How well do first-principles methods describe C20H14N4O4 (P-1)?

Volume
- calculated, r²SCAN+rVV10: 9.79 Å³/atom
- expt.: 10.40 Å³/atom (90 K, diffraction)